ScMoO2 (C2/c, no. 15) by r2SCAN+U -> average volume per atom 14.0 A^3/atom
Sr8Ca8Y7Ru8O45(BO3) (P1) by r2SCAN -> average volume per atom 13.2 A^3/atom
RbBa2Sr2Ca2H5S4 (Ccce, no. 68) by r2SCAN0 -> average volume per atom 23.2 A^3/atom
LuHfTaO6 (P2_1/c, no. 14) by HSE06 -> average volume per atom 12.5 A^3/atom
CsGa(NH2)F3 (P2_12_12_1, no. 19) by HSE06 -> average volume per atom 16.8 A^3/atom
GdSiSe3 (P2_1/c, no. 14) by r2SCAN -> average volume per atom 24.8 A^3/atom
Cu2ZnSiS4 (P2_1/m, no. 11) by r2SCAN+rVV10 -> average volume per atom 18.3 A^3/atom [experiment: Cu2ZnSiS4 (Pmn21): volume 18.26 Å³/atom (296 K, diffraction)]
Cd3WN4 (Pmn2_1, no. 31) by HSE06 -> average volume per atom 15.3 A^3/atom